formula & space group & system & theory & remark & top zone-centre optical mode [cm⁻¹] & experimental value \\
\hline
ZrGeO4 & I-4m2 & - & PBEsol+U & without LO-TO splitting & 718 & ZrGeO4 (I41/a): highest zone-centre phonon = 802 cm⁻¹ (powder, Raman spectroscopy) \\
rock-salt InP & Fm-3m & - & SevenNet-l3i5 (machine-learned potential) & without LO-TO splitting & 107 & InP (zinc blende (B3), F-43m): highest zone-centre phonon = 306.9 cm⁻¹ (confocal micro-Raman) \\
ZnO & - & - & DFT (PBEsol) & without LO-TO splitting & 532 & highest zone-centre phonon = 552 cm⁻¹ (the silent B1 mode, at 10 K, by inelastic neutron scattering, on a single crystal) \\
ordered Cd0.25Zn0.75S0.75Se0.25 & P3m1 & (0001) biaxial strain, ε = +3% & PET-OMat-S (machine-learned potential) & without LO-TO splitting & 313 & - \\
ZnAl6SiN8 & Pm & (010) biaxial strain, ε = -1.5% & DFT (PBE) & without LO-TO splitting & 867 & - \\
PbSrTi2O6 & Amm2 & same cell size and shape as BaSrTi2O6 & DFT (PBEsol) & without LO-TO splitting & 693 & - \\
MgZnO2 & P3m1 & - & DFT (r2SCAN) & without LO-TO splitting & 669 & - \\
ordered AlP0.5As0.25Sb0.25 & Pmm2 & - & SevenNet-0 (machine-learned potential) & without LO-TO splitting & 383 & - \\
ordered ZnS0.5Se0.5 & P3m1 & (0001) biaxial strain, ε = +1% & DFT (PBEsol) & without LO-TO splitting & 299 & - \\
TiAgCu2 & Fm-3m & - & DFT (PBE) & without LO-TO splitting & 231 & - \\
cubic perovskite BaTiO3 & - & - & DFT (PBEsol) & without LO-TO splitting & 467 & BaTiO3 (P4mm): highest zone-centre phonon = 519 cm⁻¹ (polycrystal, Raman) \\
Ta2O5 & Cmmm & - & PET-OMAD-S (machine-learned potential) & without LO-TO splitting & 829 & - \\
scheelite-type KTcO4 & - & under 6 GPa pressure & DFT (r2SCAN) & without LO-TO splitting & 969 & - \\
YLuAl2O6 & I-42m & - & SevenNet-l3i5 (machine-learned potential) & without LO-TO splitting & 757 & - \\
chalcopyrite LiInTe2 & - & (001) biaxial strain, ε = +1.5% & DFT (PBEsol) & without LO-TO splitting & 322 & - \\
Sn4Si3C & Pm & - & PET-OMAD-S (machine-learned potential) & without LO-TO splitting & 770 & - \\